Compound & Space group & System & experiment & Theory & Remark & Calculated energy band gap [eV] \\
\hline
rhombohedral Rh$_{2}$NiAl$_{4}$ & R-3m, #166 & ε$_{biax}$ = -4.5% in the (0001) plane & - & HSE & - & 0.00 \\
tetragonal RhNi$_{2}$Cu$_{2}$Al$_{5}$ & P4mm, #99 & - & - & AM05 & - & 0.00 \\
tetragonal Y2SiCrO8 & I-4, #82 & using the Y2SiMoO8 cell parameters & - & optB86b-vdW+U & - & 1.13 \\
Si2H2Cl4 & P21/c & at 6 GPa & - & HSE & - & 5.34 \\
orthorhombic ZnSiO$_{3}$ & Ibam, #72 & -2% axial strain in the [001] direction & - & r²SCAN & - & 4.09 \\
tetragonal zircon BiVO4 & I41/amd & +2.25% uniaxial strain along [001] & - & HSEsol & - & 3.75 \\
Co4PdCu & P-6 & on the lattice of Co4NiCu & - & LDA & - & 0.00 \\
monoclinic K$_{2}$PdCu$_{2}$Cl$_{8}$ & C2/m, #12 & - & - & r²SCANh & - & 1.70 \\
orthorhombic ZrFeCo & Imma, #74 & - & - & GGA-PBEsol & doubtful: it relaxed to a cell whose proportions differ from the given one's by over 8% & 0.00 \\
Pu2O2S & P-3m1 & +1.6% uniaxial strain along [0001] & - & r²SCAN & doubtful & 0.00 \\
NbAg5 & P4/mmm & on the lattice of ZrAg5 & - & r²SCAN & - & 0.00 \\
ReMo2WS8 & - & free-standing 2D crystal, uniaxially strained by +1% along a shortest lattice vector & - & GGA-PBEsol & - & 0.00 \\
tetragonal rutile VO$_{2}$ & - & +4.5% [001]/[100] shear strain & unstrained VO2 (monoclinic M1, P21/c): band gap 0.7 eV (approximate, insulating phase below 68 C) & HSE & doubtful: the cells may be in different spin or electronic states, so their differences needn't come from the stated change & 1.48 \\
monoclinic Zr$_{3}$SSe$_{5}$ & Cm, #8 & - & - & HSE06+D3(BJ) & - & 1.08 \\
monoclinic C$_{10}$H$_{8}$N$_{2}$ & P2$_{1}$/c, #14 & +2% axial strain in the [001] direction & - & non-SCC DFTB+LJ (tight binding) & - & 3.98 \\
tetragonal Mg$_{2}$SnSiAs$_{4}$ & I-42m, #121 & - & - & TASK & - & 0.89 \\
CaFeIrGe2 & I-4m2 & +0.75% biaxial strain in the (100) plane & - & HISS & - & 0.00 \\
LaY4AlO9 & Cm & - & - & ωB97X & - & 10.37 \\
CTe2 & Pbcn & - & - & HSEsol & - & 1.25 \\
tetragonal La$_{2}$Mn$_{3}$ZnSi$_{4}$ & P-4m2, #115 & spin-paired calculation & - & rev-vdW-DF2 & - & 0.00 \\
Ag4SiGeS6 & Cm & at 8 GPa & - & HSE & - & 1.81 \\
trigonal La$_{6}$Co$_{2}$Pd & P-31c, #163 & - & - & PBEsol+DMFT & - & 0.00 \\
Ba2CdSrTe4 & P2/m, no. 10 & - & - & HSE & - & 1.57 \\
tetragonal In$_{5}$AlP$_{2}$As$_{4}$ & P4mm, #99 & - & - & HSE & - & 0.00 \\
rock-salt BaO & Fm-3m, #225 & - & band gap 4.0 eV (rocksalt) & GGA-PBEsol & - & 1.88 \\
monoclinic In$_{2}$Ga$_{2}$STe$_{5}$ & Cm, #8 & ε$_{biax}$ = +1.5% in the (100) plane & - & r²SCAN & - & 0.22 \\
orthorhombic BaYNaSe$_{3}$ & Cmcm, #63 & - & - & EV93 & - & 1.94 \\
orthorhombic HfCoSi & Pnma, #62 & ε$_{biax}$ = +2.4% in the (001) plane & - & revTPSS & - & 0.00 \\
Sn2TiO4 & P42/mbc & +1.5% biaxial strain in the (001) plane & Sn2TiO4 (P42/mbc): optical gap 1.5 eV (roughly, the onset of the photovoltage, at an unstated temperature, by surface photovoltage spectroscopy, on a powder) & HSE & - & 2.04 \\
trigonal Ta$_{2}$ZrS$_{2}$Se$_{4}$ & P3m1, #156 & - & - & MS0 & - & 0.00 \\
trigonal Pb$_{5}$Ge$_{6}$C & P3m1, #156 & same cell size and shape as Sn$_{5}$Ge$_{6}$C & - & HSE & - & 0.00 \\
ordered WS$_{1.5}$Te$_{0.5}$ & - & ultrathin sheet & - & HSEsol & - & 2.19 \\